## AlN, P = 3 GPa
r2SCAN+D4 results
remark: without LO-TO splitting
highest phonon wavenumber at q = 0 (without LO–TO splitting): 757 cm^-1
expt.: AlN (F-43m): highest zone-centre phonon 646 cm⁻¹ (film, infrared spectroscopic ellipsometry)

## YAlN2 in P4/mmm, lattice parameters set to ScAlN2 values
PBEsol results
remark: without LO-TO splitting
highest phonon wavenumber at q = 0 (without LO–TO splitting): 779 cm^-1

## AuCr2GaO4 in C2/m, +1% (001) biaxial strain
SevenNet-0 (machine-learned potential) results
remark: not the ground state
atomic volume: 12.1 Å^3/atom

## AlBN2 in P3m1, -3% (0001) biaxial strain
HSE06@PBE results
calculated bandgap energy: 4.80 eV

## MoW2O9 in Cmmm, under uniaxial strain of -1.5% in the [001] direction
r²SCAN results
calculated bandgap energy: 0.60 eV

## InGaSb2 in P3m1, -1% biaxial strain in the (0001) plane
PBEsol results
atomic volume: 31.1 Å^3/atom

## GaAs, +1% (110) biaxial strain
CHGNet 0.3.0 (machine-learned potential) results
total energy per atom referenced to zero strain: 0.272 meV atom⁻¹
⟨σ∥⟩ (tension positive): 0.295 GPa

## cubic K3Sb in Fm-3m, P = 3 GPa
PBE+D3 results
remark: doubtful
reciprocal of the direction-averaged inverse hole effective mass: 0.921 m0

## chalcopyrite AgGaSe2, under uniaxial strain of -0.8% in the [100] direction
PBEsol results
atomic volume: 24.4 Å^3/atom
expt.: unstrained AgGaSe2 (I-42d): volume 24.26 Å³/atom (diffraction)

## LiBiCl4, sheet
HSEsol results
calculated direct gap Eg,dir: 4.064 eV

## CuRh2Se4 in Fd-3m, -0.5% (110) biaxial strain
PBE results
calculated bandgap energy: 0.00 eV
expt.: unstrained CuRh2Se4 (spinel, Fd-3m): band gap 0 eV (a metal, no gap)

## TeMoO6 in P4/mbm
r²SCAN results
a-axis lattice constant: 5.212 Å
length of lattice vector c: 7.558 Å
theoretical density: 5.169 g/cm^3
mean NN distance: 1.894 Å
shortest Te–neighbor distance in the first coordination shell: 1.889 Å
first-shell Te bond distance (max.): 1.907 Å

## TlInNP in R3m, at 3 GPa
PBEsol results
remark: doubtful
average vF: 4.034 10⁵ m/s

## InAlMgO4 in R3m, +3% [11-20]/[0001] shear strain
LDA results
remark: doubtful
reciprocal of the direction-averaged inverse hole effective mass: 2.181 m0

## orthorhombic SrZrO3 in Pnma, +2.25% (001) biaxial strain
rigid-ion Morse (force field) results
atomic volume: 14.4 Å^3/atom
expt.: unstrained SrZrO3 (Pnma): volume 13.79 Å³/atom (diffraction)

## α-quartz SiO2 in P3221, at 3 GPa
PBEsol results
atomic volume: 11.9 Å^3/atom
expt.: SiO2 (P3121) at ambient pressure: volume 12.56 Å³/atom (diffraction)